Calculated properties

wurtzite ZnTe in P63mc; CHGNet 0.3.0 (machine-learned potential); volume 30 Å³ per atom [expt.: volume 27.59 Å³/atom (diffraction)]
Li2RhScO4 in P-3m1; PBEsol; volume 12 Å³ per atom